Simulation summary

Compound & Symmetry & Case & Functional & Remark & Formation energy [eV per atom] & measured \\
\hline
ordered Cd0.5Zn0.5SnO3 & R3 & R3 ordered phase, 54% dissimilar pairs & GGA-PBE & doubtful: it includes the strain energy of another functional's geometry & -1.29 & - \\
Mg2PdAl & F-43m & - & revPBE & - & -0.39 & - \\
LaBiAl2O6 & P42/mcm & - & GGA-PBEsol & doubtful: it includes the strain energy of another functional's geometry & -2.82 & - \\
Ta2CSi & R-3m & - & revTPSS & doubtful: it includes the strain energy of another functional's geometry & -0.47 & - \\
AgH4YO4 & P2/m & - & SevenNet-l3i5+D3(BJ) (machine-learned potential) & - & -1.48 & - \\
PtAgCu2 & R-3m & - & GGA-PBEsol & - & -0.02 & - \\
RbLaZr2S6 & P4/mmm & - & GGA-PBEsol & - & -1.65 & - \\
BiSbSe2 & P3m1 & - & PET-MAD-S 1.6 (machine-learned potential) & doubtful: it includes the strain energy of another functional's geometry & -0.26 & - \\
Fe3O2F4 & Pmn21 & - & GGA-PBE & not the ground state & -1.69 & - \\
Sn4GePb3 & Pm & - & GGA-PBE & - & 0.15 & - \\
ordered TlI0.5Br0.5 & P4/mmm & - & SevenNet-0 (machine-learned potential) & - & -0.88 & - \\
Ba3BPO7 & P63mc & - & GGA-PBEsol & doubtful: it includes the strain energy of another functional's geometry & -2.93 & - \\
SbNbAs2I2 & Imm2 & - & GGA-PBE & doubtful: it includes the strain energy of another functional's geometry & -0.19 & - \\
D023 ZrAl3 & - & - & GGA-PBE & doubtful: it includes the strain energy of another functional's geometry & -0.49 & formation enthalpy = -206.4 kJ/mol (D023 tetragonal (tI16), 298 K, solution calorimetry in liquid Al) \\
AgLiCaS2 & I-4m2 & - & PET-OMat-S (machine-learned potential) & - & -0.74 & - \\
MnPt6Ni5 & P4/mmm & - & GGA-PBE & - & -0.13 & - \\
GaAl3O6 & R32 & R32 order with 50% unlike pairs & LDA & doubtful: it includes the strain energy of another functional's geometry & -3.07 & - \\
K3Mo2O7Cl & P63/mmc & - & AM05 & doubtful: it includes the strain energy of another functional's geometry & -2.08 & - \\
Ba4Cr2O7 & Cmce & - & PBE+U & - & -2.72 & - \\
ordered ZrSe0.5Te1.5 & P-3m1 & P-3m1 ordered phase, 20% dissimilar pairs & PET-OMat-S (machine-learned potential) & doubtful: it includes the strain energy of another functional's geometry & -0.88 & - \\
RuCoIrPtSi8 & Pmm2 & - & RPBE & doubtful: it includes the strain energy of another functional's geometry & -0.39 & - \\
RuAuGe2 & Pmn21 & - & GGA-PBEsol & - & -0.12 & - \\
ordered Hf0.5Zr1.5CN & Cm & - & WC & doubtful: it includes the strain energy of another functional's geometry & -1.49 & - \\
ordered Zr0.5Ti0.5Se2 & P-3m1 & - & PBE+D3(BJ) & - & -1.21 & - \\
Pb2SnHfO6 & R3m & - & SevenNet-l3i5 (machine-learned potential) & - & -1.98 & - \\
TaMoN2 & P-3m1 & - & GGA-PBE & - & -0.68 & - \\
MgZn3S4 & Pmn21 & - & PBE+D4 & doubtful: it includes the strain energy of another functional's geometry & -1.07 & - \\
AgInCuSn & Pm & - & LDA & - & 0.04 & - \\
VCo2Ge & Fm-3m & - & GGA-PBE & - & -0.24 & - \\
ordered Ta0.5Nb0.5P & P1 & - & SCAN & doubtful: it includes the strain energy of another functional's geometry & -1.02 & - \\
NiCuSi2 & Pmn21 & - & GGA-PBEsol & - & -0.23 & - \\
InGaCdO4 & R3m & - & GGA-PBEsol & - & -1.58 & - \\